Simulation summary

We ran r²SCAN on a (0 0 1) slab of cubic CoSe₂ (space group Pa3̄, no. 205) (t_film = 5.8 Å) and found that its ionization potential is 5.2 eV.

We ran GGA-PBEsol on a (112̄0) slab of As2 In5 P3 (space group R3m, no. 160) (t_film = 4.2 Å) and found that its calculated minimum direct band gap is 1.735 eV. Measurements on As2 In5 P3 (alloy, F-43m) find a band gap of 0.93 eV (film, 4 K, photoluminescence).

We ran GGA-PBE on Ti substituting for Zr in C15 ZrMo2 (space group Fd-3m) (1 in 8) and found that its D(E) averaged from about 0.4 eV below to about 0.4 eV above EF is 0.664 states/eV per atom.

We ran r2SCAN+D3(BJ) on a (110) film of Cs (about 8 Å thick, with Cd for the outermost Cs) and found that its D(E) averaged from about 0.2 eV below to about 0.2 eV above EF is 0.959 states/eV per atom.

When In3 Lu1 (space group Pm3̄m, no. 221) is calculated with r²SCAN (remark: doubtful), the average vF is 7.319 10⁵ m/s.

We ran GGA-PBEsol on Ni3 Pd1 (space group Pmmm, no. 47) and found that its atomic volume is 12 Å³/atom.

When Ga2 Na6 Zn1 (space group C2/m, no. 12) is calculated with AM05, the calculated band gap is 0.0 eV.

We ran PBE+D3(BJ)-ATM on a (112̄0) slab of wurtzite AlAs (space group P6₃mc, no. 186) (t_film = 8.0 Å) and found that its calculated minimum direct band gap is 1.680 eV. In experiments on bulk AlAs (zincblende, F-43m), the smallest direct gap is 3.14 eV (300 K, transmission).